[PBE+D3] rhombohedral SbAlP2 (R3m): electronic DOS in a window of about ±0.2 eV centered on the Fermi energy = 0.146 states/eV per atom
[PBE] hexagonal Mg4CuAs3 (P-6m2), P = 2 GPa: electronic DOS in a window of about ±0.2 eV centered on the Fermi energy = 0.178 states/eV per atom
[PBE] hexagonal Ag4Zr3Ge2 (P-62m), -3% equibiaxial strain in (0001), other strain components zero: electronic DOS in a window of about ±0.2 eV centered on the Fermi energy = 0.415 states/eV per atom, energy relative to the unstrained structure = 27.89 meV per atom, avg. in-plane stress (+ = tension) = -8.429 GPa
[PBEsol] tetragonal MoTi3CrN5 (I4mm) (remark: not the ground state): electronic DOS in a window of about ±0.2 eV centered on the Fermi energy = 0.431 states/eV per atom, spin polarization P close to the Fermi level = -6.26 %, maximum local spin moment = 1.875 μB
[PBE] hexagonal nickel sulphide, (0001) biaxial strain, ε = +1.2%: electronic DOS in a window of about ±0.2 eV centered on the Fermi energy = 0.690 states/eV per atom, ⟨vF⟩ = 3.307 10⁵ m/s, energy relative to the unstrained structure = 2.663 meV per atom, avg. in-plane stress (+ = tension) = 2.630 GPa
[PBE+D3(BJ)] rhombohedral Hg2AsI (R3m): electronic DOS in a window of about ±0.2 eV centered on the Fermi energy = 0.085 states/eV per atom
[vdW-DF2] Ba2CoMoO6 (Fm-3m), at 10 GPa: electronic DOS in a window of about ±0.2 eV centered on the Fermi energy = 0.460 states/eV per atom, spin polarization P close to the Fermi level = -99.70 %, maximum local spin moment = 2.579 μB [expt.: Ba2CoMoO6 (Fm-3m) at ambient pressure: ordered moment = 2 μB (for Co, 4 K, neutron diffraction)]
[LDA] VNbCB (R3m) (remark: doubtful: the average over energy may be far from the value at the Fermi level itself, and can even change the other way): electronic DOS in a window of about ±0.2 eV centered on the Fermi energy = 0.458 states/eV per atom
[PBEsol] marcasite-type cobalt diantimonide, uniaxially strained by +2% along [010], zero transverse strain: electronic DOS in a window of about ±0.2 eV centered on the Fermi energy = 0.315 states/eV per atom, energy relative to the unstrained structure = 5.998 meV per atom, stress along the uniaxial loading direction (positive for tension) = 4.854 GPa
[LDA] cubic WNb (Pm-3m): electronic DOS in a window of about ±0.2 eV centered on the Fermi energy = 0.530 states/eV per atom, ⟨vF⟩ = 8.951 10⁵ m/s, Voigt–Reuss–Hill shear modulus = 92.22 GPa, Hill Young's modulus EH = 247.9 GPa, relative energy E_rel (reference: Cmmm structure) = 0.44 meV per atom
[PBE] cubic titanium trialuminide: electronic DOS in a window of about ±0.2 eV centered on the Fermi energy = 0.593 states/eV per atom, Voigt–Reuss–Hill shear modulus = 69.52 GPa, Hill Young's modulus EH = 171.2 GPa, C11 = 186.5 GPa, C12 = 66.11 GPa, C44 = 76.52 GPa [expt.: TiAl3 (tI8, I4/mmm): shear modulus = 93 GPa (polycrystal, average of single-crystal constants), Young's modulus = 215.7 GPa (polycrystal, average of single-crystal constants)]
[PBE] monoclinic Nb2Ta4N3 (Cm): electronic DOS in a window of about ±0.2 eV centered on the Fermi energy = 0.370 states/eV per atom
[r2SCAN] hexagonal CoSi2 (cobalt disilicide) (P6/mmm), P = 4 GPa: electronic DOS in a window of about ±0.2 eV centered on the Fermi energy = 0.854 states/eV per atom, ⟨vF⟩ = 3.996 10⁵ m/s
[PBEsol] tetragonal PtCoFe6 (P4/mmm): electronic DOS in a window of about ±0.2 eV centered on the Fermi energy = 0.636 states/eV per atom, spin polarization P close to the Fermi level = -38.57 %, Voigt–Reuss–Hill shear modulus = 90.18 GPa, Hill Young's modulus EH = 237.5 GPa, C11 = 356.0 GPa, C12 = 98.57 GPa
[PBE] K (Im-3m), at 3 GPa: electronic DOS in a window of about ±0.2 eV centered on the Fermi energy = 0.679 states/eV per atom, ⟨vF⟩ = 8.014 10⁵ m/s, direction-averaged Drude plasma frequency = 4.724 eV, (ρλ)_avg over directions = 17.34 10⁻¹⁶ Ω m² [expt.: K (Im-3m) at ambient pressure: plasma energy = 3.94 eV (from optical plasma edge, core polarisation neglected)]
[PBE] hexagonal VBC (P-6m2), (11-20) biaxial strain, ε = +1.2%: electronic DOS in a window of about ±0.2 eV centered on the Fermi energy = 0.609 states/eV per atom, ⟨vF⟩ = 4.250 10⁵ m/s
[PBE] hexagonal Zn2LaBaGe2 (P-6m2), in the unit cell of BaSrZn2Ge2: electronic DOS in a window of about ±0.2 eV centered on the Fermi energy = 0.446 states/eV per atom
[LDA] A15 vanadium-gallium (Pm-3n): electronic DOS in a window of about ±0.2 eV centered on the Fermi energy = 1.837 states/eV per atom
[PBEsol] rhombohedral BiCuO2 (R-3m), in the unit cell of NaBiO2 (remark: doubtful): electronic DOS in a window of about ±0.2 eV centered on the Fermi energy = 0.176 states/eV per atom
[PBEsol] orthorhombic Al2InNAs2 (Imm2): electronic DOS in a window of about ±0.2 eV centered on the Fermi energy = 0.065 states/eV per atom
[r²SCAN+rVV10] HfSnS4 (Cmmm): electronic DOS in a window of about ±0.2 eV centered on the Fermi energy = 0.040 states/eV per atom
[PBEsol] hexagonal V3Ge (P63/mmc): electronic DOS in a window of about ±0.2 eV centered on the Fermi energy = 1.468 states/eV per atom, spin polarization P close to the Fermi level = -1.88 %, maximum local spin moment = 0.032 μB
[rVV10] monoclinic ordered Zr0.4Ti0.6N (C2/m), uniaxial [001] strain of +2.4%: electronic DOS in a window of about ±0.2 eV centered on the Fermi energy = 0.434 states/eV per atom
[PBEsol+SOC] alpha-elemental tin, (001) biaxial strain, ε = +0.75%: electronic DOS in a window of about ±0.2 eV centered on the Fermi energy = 0.085 states/eV per atom